Calculated properties

## Lu$_{2}$YSc$_{3}$O$_{9}$ (lutetium yttrium scandium oxide) [P3m1, No. 156], -1.5% (0001) biaxial strain
DFT (r2SCAN) results
mean electron mass: 1.32 m_e

## Ti$_{2}$S$_{3}$Se [P3m1, No. 156], P = 1 GPa
PBE+D3(BJ) results
lattice constant a: 3.371 Å
lattice constant c: 11.38 Å
density: 4.017 g/cm³
mean distance to the nearest neighbour: 2.423 Å
mean distance from the Ti site to its 6 nearest neighbours: 2.438 Å

## RbCSeF$_{3}$ [P2$_{1}$/c, No. 14]
DFT-PBEsol results
remark: without LO-TO splitting
top optical phonon: 1037 cm-1

## Ti$_{3}$GeO$_{8}$ [P3m1, No. 156], (11$\bar{2}$0) biaxial strain, ε$_{∥}$ = +2%, ε$_{⊥}$ = 0
optB88-vdW results
calculated band gap: 3.24 eV

## Sr2BiTaO6 [Amm2]
DFT-PBEsol results
volume: 23.1 Å³/atom

## HfZr$_{3}$S$_{8}$ (hafnium zirconium sulfide) [C2/m, No. 12]
DFT-PBE results
energy of formation: -1.26 eV/atom

## GaAlN$_{2}$ (gallium aluminum nitride) [Cm, No. 8], +2% (001) biaxial strain
SevenNet-l3i5+D3(BJ) (machine-learned potential) results
energy relative to the unstrained cell: 9.141 meV/atom
mean in-plane stress, positive in tension: 6.524 GPa

## NbMo$_{2}$CN$_{2}$ [P$\bar{6}$m2, No. 187]
DFT-PBEsol results
density of states within about 0.2 eV of the Fermi level: 0.290 states/eV per atom

## HfZr$_{2}$TiO$_{8}$ (hafnium zirconium titanium oxide) [C222, No. 21], C222 ordered phase, 50% dissimilar pairs
DFT-PBEsol results
energy of formation: -3.44 eV/atom

## monoclinic zirconia
DFT-PBEsol results
elastic Debye temperature: 577.1 K

## AlBN$_{2}$ [P3m1, No. 156], -0.8% (0001) biaxial strain
HSE06@PBE results
calculated band gap: 5.42 eV

## TiPdGe (titanium palladium germanide) [P$\bar{6}$2m, No. 189], under uniaxial strain of -3% in the [11$\bar{2}$0] direction
CHGNet 0.3.0 (machine-learned potential) results
volume: 15.8 Å³/atom
experimental value: unstrained TiPdGe (P-62m): volume = 15.52 Å³/atom (293 K, diffraction)

## InAlO$_{3}$ (indium aluminum oxide) [R$\bar{3}$c, No. 167]
PET-OMat-S (machine-learned potential) results
volume: 10.3 Å³/atom

## WNbP₂Cl₂ [P6̄m2]
rev-vdW-DF2 results
density: 6.351 g/cm³
mean distance to the nearest neighbour: 2.565 Å
lattice constant a: 3.018 Å
lattice constant c: 13.57 Å
mean distance from the Nb site to its 6 nearest neighbours: 2.593 Å

## Cs$_{2}$KYCl$_{6}$ (cesium potassium yttrium chloride) [Fm$\bar{3}$m, No. 225]
DFT (LDA) results
remark: doubtful
hole mass (harmonic mean over directions): 2.176 m_e

## Cd$_{2}$STe [P3m1, No. 156]
MACE-MPA-0 (machine-learned potential) results
remark: without LO-TO splitting
top optical phonon: 227 cm-1

## monoclinic aluminum trichloride [C2/m], under biaxial strain of -1.5% in the (001) plane
PBE+D3(BJ) results
static permittivity: 5.6

## intermetallic Mg$_{2}$Ag$_{3}$In$_{3}$ [P$\bar{6}$m2, No. 187]
SCAN results
remark: doubtful: it includes the strain energy of another functional's geometry
energy of formation: -0.12 eV/atom

## Ge$_{2}$SnSiO$_{8}$ [Pm, No. 6]
HSE06@PBE results
calculated smallest direct gap: 3.593 eV

## intermetallic HfCo$_{4}$Al$_{8}$ [I4/mmm, No. 139]
DFT-PBE results
calculated gap between filled and empty bands at the mesh's k-points, which can be wider than the band gap (0 if under 0.1 eV): 0.00 eV

## CsNaPb$_{2}$Br$_{6}$ (cesium sodium lead bromide) [P4/mmm, No. 123]
DFT-PBE results
calculated band gap: 1.51 eV

## Al2Ni [Fm-3m]
MACE-MPA-0 (machine-learned potential) results
bulk modulus: 108 GPa

## Sn$_{5}$Ge$_{5}$Si$_{2}$ [Cm, No. 8], under +3.6% shear between [100] and [010]
PBE+D3(BJ) results
density of states within about 0.4 eV of the Fermi level: 0.108 states/eV per atom

## TaTeSe, sheet, +1.6% uniaxial strain in its plane, at right angles to a shortest lattice vector
DFT (r2SCAN) results
work function: 5.19 eV